Calculated properties

CaC2 (Pnma); DFT (r2SCAN); magnetic moment 0.00 μB/atom
TlBiTe2 (P-3m1); r2SCAN+rVV10; E_form -0.32 eV/atom
LaNi2Zn (R-3m); DFT (r2SCAN); average volume per atom 16.2 Å3/atom
Li4Sn (Fm-3m); DFT (r2SCAN); mass per unit volume 2.05 g/cm^3; energy above the convex hull of competing phases 166 meV atom⁻¹; energy of cohesion 2.14 eV/atom
Cs2YGaBr6 (R-3); r2SCAN+rVV10; E_form -1.82 eV/atom
RbCl3 (P4/mmm); r2SCAN+rVV10; computed direct band gap 2.66 eV
SrGeOsO5 (C2/c); DFT (r2SCAN); current spin polarization P (maximized over direction) 0.0 %; max. AM spin splitting 0.00 eV; average altermagnetic spin splitting 0.000 eV; stabilization energy of the best altermagnetic state over the best non-altermagnetic state -1.4 meV per magnetic atom
Ga4VO8 (C2/m); r2SCAN+U; mass per unit volume 5.31 g/cm^3; energy above the convex hull of competing phases -2 meV atom⁻¹
Rb2TlFeF6 (Fm-3m); r2SCAN+U; average volume per atom 18.8 Å3/atom
KH3PO4Cl (P3); DFT (r2SCAN); magnetic moment 0.00 μB/atom
BaMg2Si2O7 (C2/c); DD-r2SCANH with spin-orbit coupling; computed energy gap 8.52 eV
IrVO4 (P-42_1m); DFT (r2SCAN); mass per unit volume 8.35 g/cm^3; energy of cohesion 5.64 eV/atom; total DOS at the Fermi energy 0.136 per eV per atom
Au2S (Pn-3m); HSE06+D3; computed direct band gap 2.76 eV; mass per unit volume 9.86 g/cm^3 [experimental value: density = 11 g/cm³ (cubic, 298 K)]
BiTeCl (P6_3mc); HSE06+D3; E_form -0.64 eV/atom [experimental value: formation enthalpy = -165.2 kJ/mol (298 K, from decomposition vapour pressure data)]
RbInAl2 (C2); DFT (r2SCAN); average volume per atom 29.1 Å3/atom
TiSi2S4Br3 (Imma); r2SCAN+rVV10; E_form -1.00 eV/atom
TlFeCl3 (C2/c); r2SCAN+U+rVV10; E_form -1.21 eV/atom
K4Ag2O (I4/mmm); DFT (r2SCAN); magnetic moment 0.00 μB/atom
BiThTe (P4/nmm); r2SCAN+rVV10; E_form -1.09 eV/atom
Tl2SrSnTe4 (I-42m); r2SCAN+rVV10; mass per unit volume 6.85 g/cm^3; energy of cohesion 3.23 eV/atom
Cs3CdCl5 (I4/mcm); DFT (PBE); E_form -1.76 eV/atom
GdIr2 (P6_3/mmc); DFT (PBE); largest atom-resolved magnetic moment 6.98 μB; J_s 1.49 T; abs((N_↑ − N_↓)/(N_↑ + N_↓)) at E_F 6 %; magnetic energy difference ΔE = E_other − E_FM (lowest-energy other order) 5 meV per magnetic atom [experimental value: GdIr2 (MgCu2 type, Fd-3m): saturation moment per atom = 2.3 μB (0 K)]
LiGaO2 (P4_12_12); DFT (PBEsol); E_form -2.05 eV/atom
PrScSi (I4/mmm), no spin; DFT (PBE); average volume per atom 24.8 Å3/atom